Computed values

CuV2O6 (P-1); DFT (r2SCAN) (remark: the magnetic order is undecided); magnetic moment per atom 0.11 Bohr magnetons per atom
cubic Mo3Ta5 (Im-3m); r²SCAN, from the Fermi surface; ⟨ωp⟩ 7.32 eV
monoclinic FeNb3Se10 (Pm); r²SCAN+rVV10; volume per atom 21.7 A^3/atom
tetragonal As2Ni2O8Sr (I41cd); r²SCAN+U; ρ_calc 5.27 g/cc; formation energy ΔEcp relative to the most competing phases -19 meV atom⁻¹
orthorhombic AsTe3Y4 (Cmmm); r²SCAN+rVV10; ΔHf -1.67 eV per atom
monoclinic Br4CaSn (C2/m); rev-vdW-DF2; ΔHf -1.44 eV per atom
Hf4N3 (R3m), (10-11) surface; DFT (r2SCAN) (remark: on the second side of (10−11), next to Hf); kinetic barrier to dissociation of surface-bound H2O with the r2SCAN meta-GGA 0.38 eV; r2SCAN final-state (FS) energy of H2O split into neighbouring adsorbates -2.95 eV
AgCuHgSiSe4 (I-4); hybrid DFT (HSE06); theoretical minimum direct energy gap 0.86 eV; theoretical Eg^SOC 0.79 eV
rhombohedral ordered Mg0.5Cd0.5Te0.5S0.5 (R3m); r²SCAN+rVV10; ΔHf -0.95 eV per atom
TiNiSi-type MnNiSi, (210) surface; DFT (r2SCAN); work function φ 4.86 eV
triclinic Li2IrO3 (lithium iridate) (P-1); DFT (r2SCAN); maximum on-site magnetic moment 0.50 Bohr magnetons; vs experiment: Li2IrO3 (C2/m): ordered moment 0.4 μB (for Ir, 5.9 K, neutron powder diffraction)
BaCdAsF (P4/nmm); hybrid DFT (HSE06); theoretical minimum direct energy gap 1.65 eV; theoretical Eg^SOC 1.54 eV
tetragonal InKTe2 (I4/mcm); r²SCAN+rVV10; elastic shear modulus 14 GPa; modulus of elasticity in tension 34.5 GPa
monoclinic Au5Ba8 (C2/m), (20-1) surface; DFT (r2SCAN); surface energy γ 0.28 J m-2
rhombohedral HPSr2 (R-3m); hybrid DFT (HSE06); theoretical band-gap energy 2.02 eV
YBi15O24 (Pm), neutral O vacancy; DFT (r2SCAN); net magnetic moment of the vacancy supercell relative to the pristine supercell 0.00 Bohr magnetons
Rb2AgAsS4 (P-1); DFT (r2SCAN); ΔHf -0.77 eV per atom
hexagonal B3Re2 (P63/mmc), (10-10) surface; DFT (r2SCAN) (remark: on (10−10), nearest to Re); r2SCAN final-state (FS) energy of CH4 split into neighbouring adsorbates -1.08 eV
trigonal In4O9Sc2 (P-3c1), interstitial Cu (Cu_i); the study of a defect (r²SCAN, against HSE06's band edges); formation energy of the defect with the Fermi level at mid-gap, under growth conditions that favour it 1.40 eV; formation energy of the interstitial with the Fermi level at midgap, referenced to the pure element 1.40 eV
monoclinic LaP7 (P21/c); the study of doping limits (r²SCAN, against HSE06's band edges); p-type pinning level E_pin − E_VBM -0.15 eV; n-type dopability limit below the conduction-band minimum (CBM) -0.49 eV
Sn3WO6 (R-3), (11-20) surface, slab: large; the study of adsorption in HSE06+D4 (starting from r²SCAN's structures); E_ads of OH (HSE06+D4) 0.28 eV
AlTaO4 (Pbcn); hybrid DFT (HSE06); ΔHf -3.04 eV per atom
B1 tantalum carbide; DFT (r2SCAN); volume per atom 11.1 A^3/atom; vs experiment: volume 11.04 Å³/atom (diffraction)
monoclinic CdCu2GeSe2Te2 (C2), neutral Te vacancy (VTe), Te-rich; DFT (r2SCAN); formation enthalpy 1.73 eV